With HSE06+D3, we obtain for MnPd in Pm-3m (remark: in its own antiferromagnetic order) a total magnetic moment per atom of 0.0 μB per atom.
Calculations on rhombohedral vanadium sesquioxide with revPBE+D3 (remark: in its own antiferromagnetic order) yield a total magnetic moment per atom of 0.0 μB per atom.
With revPBE+D3, we obtain for BaV6O11 in P63/mmc a total magnetic moment per atom of 0.6 μB per atom.
Calculations on Ni2Mo3O8 in P63mc with vdW-DF3-opt2 yield a total magnetic moment per atom of 0.0 μB per atom.
Calculations on manganese phosphorus trisulfide (MnPS3) in C2/m with optB86b-vdW (remark: in its own antiferromagnetic order) yield a total magnetic moment per atom of 0.0 μB per atom.
Calculations on Ba3NiSb2O9 in P63mc with B3LYP (remark: in its own antiferromagnetic order) yield a total magnetic moment per atom of 0.0 μB per atom.
With PBE, we obtain for GdNi in Cmcm (remark: in its own antiferromagnetic order) a total magnetic moment per atom of 0.0 μB per atom. In the lab, it shows a saturation moment per atom of 3.6 μB (orthorhombic CrB type, earlier magnetization measurement).
With PBE, we obtain for Y5Pb3 in P63/mcm a total magnetic moment per atom of 0.0 μB per atom.
With revPBE+D3, we obtain for rocksalt europium telluride a total magnetic moment per atom of 3.5 μB per atom.
With revPBE, we obtain for CsCl-type ZrRu a total magnetic moment per atom of 0.0 μB per atom.
Calculations on half-Heusler MnIrSn with BEEF-vdW (remark: in its own antiferromagnetic order) yield a total magnetic moment per atom of 0.0 μB per atom.
Calculations on beta-dimolybdenum nitride with PBE yield a total magnetic moment per atom of 0.0 μB per atom.